Calculated properties

Within DFT-LDA, neutral interstitial H (Hᵢ) in ordered Sn₀.₁₂₅Si₀.₈₇₅C (F4̄3m, No. 216) (supercell size: 32 atoms) is found to have a computed largest eigenvalue gap in the neighborhood of the Fermi level of 1.149 eV and a computed HOMO-LUMO energy gap ΔE_HL of 0.000 eV. Within DFT (PBEsol), a neutral vacancy on the Al sublattice (VAl) in ordered In₀.₅Al₀.₅Sb (R3m, No. 160) (supercell size: 28 atoms) is found to have a computed largest eigenvalue gap in the neighborhood of the Fermi level of 0.297 eV and a computed HOMO-LUMO energy gap ΔE_HL of 0.000 eV. Within r2SCAN+rVV10, a Na substitutional on Sr (NaSr) in cubic strontium dichloride (sublattice concentration 1/16) is found to have a computed largest eigenvalue gap in the neighborhood of the Fermi level of 5.772 eV and a computed HOMO-LUMO energy gap ΔE_HL of 0.000 eV. In experiments on undoped SrCl2 (Fm-3m), the band gap is 7.5 eV (Cl K and L2). A N substitutional on O (NO) (site 5 of 6) in ordered W₀.₇₅Mo₀.₂₅O₃ (P4mm, No. 99) (x_N = 8.33%) was studied in DFT (PBE), where its computed largest eigenvalue gap in the neighborhood of the Fermi level equals 0.338 eV and its computed HOMO-LUMO energy gap ΔE_HL equals 0.000 eV. A Se substitutional on Br (SeBr) in ordered Na₃OBr₀.₅Cl₀.₅ (Fm3̄m, No. 225) (sublattice concentration 1/4) was studied in WC, where its computed largest eigenvalue gap in the neighborhood of the Fermi level equals 2.231 eV and its computed HOMO-LUMO energy gap ΔE_HL equals 0.000 eV. Within HSE06 hybrid DFT, ordered Sc₀.₂₅In₀.₃₇₅Al₀.₃₇₅N (Cmm2, No. 35) is found to have a computed largest eigenvalue gap in the neighborhood of the Fermi level of 2.642 eV and a computed HOMO-LUMO energy gap ΔE_HL of 2.642 eV. Ba₃BAsO₃ (P6₃/mmc, No. 194) was studied in r2SCAN meta-GGA, where its computed largest eigenvalue gap in the neighborhood of the Fermi level equals 1.842 eV and its computed HOMO-LUMO energy gap ΔE_HL equals 1.842 eV. ordered Na₀.₅Li₁.₅S (Fd3̄m, No. 227) was studied in r2SCAN meta-GGA, where its computed largest eigenvalue gap in the neighborhood of the Fermi level equals 3.920 eV and its computed HOMO-LUMO energy gap ΔE_HL equals 3.920 eV. Within r2SCAN meta-GGA, a neutral Na-on-Li antisite (NaLi) in ordered Na₀.₅Li₀.₅NbO₃ (R3, No. 146) (supercell size: 40 atoms) is found to have a computed largest eigenvalue gap in the neighborhood of the Fermi level of 3.659 eV and a computed HOMO-LUMO energy gap ΔE_HL of 3.659 eV. Within HSE06@PBE, a neutral Nb self-interstitial (Nbᵢ) in ilmenite LN (supercell size: 40 atoms) is found to have a computed largest eigenvalue gap in the neighborhood of the Fermi level of 2.703 eV, a computed HOMO-LUMO energy gap ΔE_HL of 0.689 eV, a net spin magnetic moment per cell of 0.996 μB and a maximum site-projected spin moment of 0.216 μB. When undoped LiNbO3 (phase not stated) is measured, the band gap is 4.19 eV (6 K, indirect, optical absorption). A Cd substitutional on Na (CdNa) (4-fold site) in Na₆PbO₅ (I4mm, No. 107) (x_Cd = 16.7%) was studied in PBE0, where its computed largest eigenvalue gap in the neighborhood of the Fermi level equals 1.128 eV and its computed HOMO-LUMO energy gap ΔE_HL equals 0.000 eV. Within HSE06+D3(BJ), ordered CsCl₀.₅Br₀.₅ (P4/mmm, No. 123) is found to have a computed largest eigenvalue gap in the neighborhood of the Fermi level of 6.095 eV and a computed HOMO-LUMO energy gap ΔE_HL of 6.095 eV.